Computed values

| compound | symmetry | case | theory | remark | result | experiment |
|---|---|---|---|---|---|---|
| HfZr5C6 | C2/m, monoclinic | aluminum interstitial defect (Al_i) | r²SCAN | - | binding energy of a single interstitial Al atom -5.42 eV; voltage for inserting one aluminum atom -1.81 V; relaxation volume of one Al interstitial 17.2 Å³; Δμ_tot of the cell upon incorporation of a single Al atom 0.00 μ_B | - |
| PN9S (12-1) | P21/c, monoclinic | - | r²SCAN+rVV10 | - | E_surf 0.1 J/m² | - |
| Ti3V2Ge3 | P63/mcm, hexagonal | - | r²SCAN | - | crystal density 6.35 g/cm³; energy relative to competing phases -29 meV per atom; cohesive energy (E_coh) 5.06 eV/atom; Fermi-level density of states 0.43 per eV per atom | - |
| Os | P63/mmc | (10-10) surface | r²SCAN | - | E_surf 3.7 J/m² | - |
| Bi2P4O13 | C2/c, monoclinic | fluorine substitutional on oxygen (F_O) | the study of a defect in HSE06 (with r²SCAN+rVV10's lattice and size correction) | - | EA − E_VBM of the defect (HSE06) 4.02 eV; deepest defect energy level above the VBM or below the CBM, whichever is closer (DFT-HSE06) 2.43 eV; impurity donor depth below the bottom of the conduction band with the HSE06 hybrid functional 2.43 eV | - |
| La3Mg4In4 (121) | Immm, orthorhombic | - | BEEF-vdW, on RPBE's structures | - | adsorption energy ΔE_Cl calculated with the BEEF-vdW functional -2.51 eV | - |
| P | C2/m | (310) surface | r²SCAN+rVV10 | - | E_surf 0.1 J/m² | - |
| L12 VPt3 (111) | - | - | the study of adsorption in BEEF-vdW (on RPBE's structures) | - | σ_BEEF-vdW(ΔE_ads(H)) 0.10 eV; σ_BEEF-vdW(ΔE_ads(O)) 0.27 eV; Bayesian error estimate (BEEF-vdW) for the difference in hydrogen and oxygen adsorption energies 0.33 eV | - |
| xenotime-type scandium phosphate | - | beryllium interstitial defect (Be_i) | r²SCAN, against HSE06's band edges | - | donor level below the CBM 1.29 eV; acceptor level above the VBM 6.00 eV; deepest defect level measured from the nearest band edge 1.29 eV | - |
| CaPb3Se4 | Cmmm, orthorhombic | - | r²SCAN+rVV10 | - | enthalpy of formation -1.1 eV/atom | - |
| V8C7 | P4332 | (100) surface | r²SCAN | - | work function φ 4.1 eV | - |
| HfSe3 (hafnium triselenide) | P21/m, monoclinic | - | r²SCAN+rVV10 | - | enthalpy of formation -1.2 eV/atom | - |
| Na3CuSe2 | R-3c, rhombohedral | - | r²SCAN+rVV10 | - | ⟨γ⟩_Wulff 0.43 J/m²; Wulff area fraction of the main facet family 48 %; flatness of the Wulff construction 1; particle elongation (Gibbs–Wulff construction) 1.232; sphericity (Wulff construction) 0.94; E_form (5 nm NP) -0.874 eV/atom | - |
| GdMgIn | P-62m | (21-31) surface | r²SCAN | - | E_surf 1.1 J/m² | - |
| Ba2Ru3O8 | C2/m, monoclinic | - | r²SCAN | - | enthalpy of formation -1.8 eV/atom | - |
| 1T-hafnium diselenide | - | - | r²SCAN+rVV10 | - | exfoliation energy 18.7 meV/Å^2 | - |
| MnNb4S8 | P63/mmc, hexagonal | - | r²SCAN | - | average volume per atom 19 Å³ per atom | volume = 18.39 Å³/atom (diffraction) |
| α-lithium praseodymium tungstate | - | - | HSE | 4f levels left out | computed bandgap 5.0 eV | - |
| Mn2AgZn9 (112) | P4/mmm, tetragonal | - | r²SCAN | - | E_surf 1.1 J/m² | - |
| V3SiN | Cmcm, orthorhombic | - | r²SCAN+rVV10 | - | shear modulus μ 122 GPa; E-modulus 314 GPa | - |
| CaSb2Te4 | R-3m | - | r²SCAN+rVV10 | - | magnetic moment per atom 0.0 μB per atom | - |
| Ga4GeSb2Te | I-42m, tetragonal | - | the study of doping limits (r²SCAN, against HSE06's band edges) | - | upper limit of the Fermi level under n-type doping, measured down from the CBM 0.46 eV; p-type Fermi level limit above Ev -0.05 eV; max(n-type doping limit below CBM, p-type doping limit above VBM) 0.46 eV | - |
| V20RuSi4C7 | Cm, monoclinic | spin-unpolarized | r²SCAN | - | average volume per atom 11 Å³ per atom | - |
| DyVO3 | Pnma, orthorhombic | - | r²SCAN+U | - | formation energy of a surface O vacancy 5.20 eV | - |